Simulation summary

## Al$_{4}$HgSb$_{4}$S (R3m)
r2SCAN results
harmonic average of the effective mass of holes over crystal directions: 0.208 m₀

## Pd2B (Pnnm)
PET-OMat-S (machine-learned potential) results
lowest q = 0 optical phonon frequency ν$_{opt}$ (minus sign if imaginary): 72.56 cm^-1

## CuO (P42/mmc)
r2SCAN results
room-temperature resistivity: 35.9 uOhm cm

## Pd2Tl3 (P-3m1)
HSE06 results
enthalpy of formation: -0.29 eV atom⁻¹

## Pd$_{3}$NiRu$_{4}$Si$_{4}$ (I$\bar{4}$2m)
HSE12 results
net magnetic moment μ: 0.60 Bohr magnetons per atom

## CdMgS$_{2}$ (R3m), at 6 GPa
PBEsol+D3(BJ) results
atomic volume: 21.2 Å^3/atom

## Li$_{4}$Rb$_{4}$Te$_{3}$Se (I4mm)
r2SCAN results
highest phonon frequency at q = 0 for the cell used in the calculation: 333.5 cm^-1
mixing enthalpy with respect to P4/nmm RbLiTe and P4/nmm RbLiSe: 8.723 meV atom⁻¹

## Si$_{2}$S$_{3}$O (C2)
r2SCAN results
atomic volume: 20.6 Å^3/atom

## AgAuNi$_{2}$ (Fm$\bar{3}$m), on the lattice of Ni2AuSn
PBEsol results
net magnetic moment μ: 0.13 Bohr magnetons per atom

## ScGd$_{3}$O (Pm$\bar{3}$m), at 6 GPa
r2SCAN results
remark: not the ground state; without LO-TO splitting
top zone-centre optical mode: 341 cm^-1

## Ta$_{2}$HfN (P4/nmm)
PBEsol results
atomic volume: 14.8 Å^3/atom

## zinc-blende InSb (F-43m)
r2SCAN results
remark: without LO-TO splitting
top zone-centre optical mode: 174 cm^-1
experimental value: highest zone-centre phonon = 180 cm⁻¹ (zinc blende, Raman spectroscopy)

## In$_{6}$AsPS$_{4}$ (C2/m)
PBEsol results
DOS within ~0.4 eV of E$_{F}$: 0.272 states/eV per atom
Hill shear modulus: 32.36 GPa
isotropic Young's modulus in the Voigt–Reuss–Hill (VRH) scheme: 84.36 GPa
ν (Hill average): 0.304
polycrystalline longitudinal sound velocity: 4.390 km s⁻¹
polycrystalline transverse sound velocity: 2.331 km s⁻¹

## BaPbWO6 (P312)
PBEsol results
remark: without LO-TO splitting
top zone-centre optical mode: 749 cm^-1

## PtAg3 (Pm-3m), +3% uniaxial strain along [111], other dimensions held
r2SCAN+SOC results
computed E$_{gap}$: 0.00 eV

## molybdenum mononitride (MoN) (P6$_{3}$/mmc), at 6 GPa
r2SCAN results
computed E$_{gap}$: 0.00 eV
experimental value: MoN (hexagonal, ordered, P63mc) at ambient pressure: band gap = 0 eV (a metal, no gap)